{"formula": "InTa7O19", "sg": "P-6c2", "xc": "HSE", "calculated minimum vertical gap between the valence and conduction bands [eV]": 3.69, "calculated E_gap with SO coupling [eV]": 3.61, "calculated density [g/cm3]": 8.47, "signed distance to the hull of all other phases (positive above) [meV atom⁻¹]": 35}
{"formula": "tetragonal Ga2Ti6C", "sg": "P4/mmm", "xc": "GGA-PBEsol", "magnetic moment [Bohr magnetons per atom]": 0.00}
{"formula": "monoclinic ZrCaGe2O7", "sg": "C2", "xc": "r²SCAN", "E_f [eV per atom]": -2.68}
{"formula": "tetragonal Ni4Mo", "sg": "I4/m", "case": "copper dissolved at low concentration", "xc": "r²SCAN", "solution energy of Cu [eV]": 0.22, "enthalpy of solution of Cu at saturation [eV]": 0.22, "change in crystal volume on incorporating a single copper impurity [Å³]": 1.1, "heat of solution at saturation minus that from the element [eV]": 0.00}
{"formula": "Pb2OF2", "sg": "P42/nmc", "xc": "r2SCAN+rVV10", "E_f [eV per atom]": -2.06}
{"formula": "rhombohedral TiMnBa2O6", "sg": "R-3m", "xc": "r2SCAN+U", "volume per atom [Å3/atom]": 13.0}
{"formula": "Ag3VO4", "sg": "C2/c", "xc": "HSE", "calculated minimum vertical gap between the valence and conduction bands [eV]": 2.42}
{"formula": "tetragonal yttrium oxide fluoride", "xc": "an estimate of Ce³⁺'s light (PBEsol ΔSCF and a learned potential's force constants)", "estimated Ce³⁺ Stokes shift [eV]": 0.09, "predicted full width at half maximum of each of the two Ce³⁺ emission sub-bands at room temperature [meV]": 131}
{"formula": "chalcophanite (ZnMn3O7·3H2O)", "xc": "r2SCAN+U+rVV10", "bulk elastic modulus [GPa]": 93}
{"formula": "Fe5Yb3O12 garnet", "observed": "saturation magnetisation = 0.163 T (garnet, 298 K)", "xc": "r²SCAN", "maximum local moment m_max [μ_B]": 3.82, "saturation magnetization [T]": 0.10, "energetic preference for ferromagnetism over the lowest-lying alternative ordering [meV per magnetic atom]": -186}
{"formula": "rhombohedral V15NbSi8O56", "sg": "R3", "xc": "r²SCAN", "calculated bandgap energy [eV]": 2.81}
{"formula": "double perovskite NbLuCa2O6", "xc": "r²SCAN", "calculated density [g/cm3]": 5.77, "signed distance to the hull of all other phases (positive above) [meV atom⁻¹]": -5, "cohesive energy (E_coh) [eV per atom]": 6.60}
{"formula": "monoclinic HgAg2GeTe3S", "sg": "Cm", "case": "Pt dopant on an Ag site", "xc": "r2SCAN+rVV10, against HSE06's band edges", "donor level below the CBM [eV]": 0.55, "acceptor charge transition level referenced to the VBM [eV]": 0.65, "depth of the defect's deepest level from the nearer band edge [eV]": 0.20, "defect luminescence band maximum [eV]": 0.40, "classical barrier for nonradiative carrier capture [eV]": 0.27}
{"formula": "Ir2S7", "sg": "Pmmn", "xc": "r2SCAN+rVV10", "volume per atom [Å3/atom]": 21.6}
{"formula": "rhombohedral Ta4Ca3O12F2", "sg": "R-3m", "xc": "HSE", "calculated bandgap energy [eV]": 5.09}
{"formula": "Fe3Al2", "sg": "Fdd2", "xc": "r²SCAN", "volume per atom [Å3/atom]": 12.7}